Calculated properties

At the HSE level, NiCo₃Fe₃ (I4mm) (+2.4% isotropic strain within the (110) plane) shows an average DOS within approximately ±0.2 eV of the Fermi level of 0.432 states/eV per atom, a spin polarization ratio near the Fermi energy of -56.22 % and a largest on-site spin moment of 3.136 μB.

According to GGA-PBEsol, LaAg5Se4 (C2/m) (+1.6% biaxial strain in the (100) plane, other dimensions held) has an elastic strain energy of 4.498 meV atom⁻¹ and a mean biaxial stress (tension positive) of 1.917 GPa.

At the SevenNet-l3i5 (machine-learned potential) level, SrNiAgSi (R3m) shows a bulk modulus B0 of 64 GPa.

According to PET-OMat-S (machine-learned potential), Gd2NiZn3 (Pmm2) has a V/N of 20.0 A^3/atom.

According to r²SCAN, Hf2RuPt3Si4 (P-4m2) (at 15 GPa) has a V/N of 14.8 A^3/atom.

According to TPSS, Ga₂Co₃Mn (P-3m1) (under an applied pressure of 6 GPa) has an average DOS within approximately ±0.4 eV of the Fermi level of 0.579 states/eV per atom, a spin polarization ratio near the Fermi energy of 41.53 % and a largest on-site spin moment of 2.875 μB.

According to GGA-PBEsol, ZnPd₂MnSc₄ (R-3m) has a bulk modulus B0 of 111 GPa.

When Fe5B2Si (I4/mcm) at ambient pressure is measured, the band gap is 0 eV (metallic, no gap). At the GGA-PBEsol level, Fe₅B₂Si (I4/mcm) (under an applied pressure of 12 GPa) shows a theoretical energy band gap of 0.00 eV.

At the optB88-vdW level, InSbSe₂ (R3m) shows a reciprocal of the direction-averaged inverse hole effective mass of 0.176 m_0.

According to r²SCAN, MoNbS4 (Pmmn) has a theoretical energy band gap of 0.00 eV.

At the r2SCAN+rVV10 level, Pt₂SnSSe₅ (P3m1) (+3% isotropic strain within the (0001) plane) shows a theoretical energy band gap of 0.00 eV.

According to r²SCAN, Cd2CoC10N4O8H14Cl4 (P-1) has a net magnetization of 0.07 μB/atom.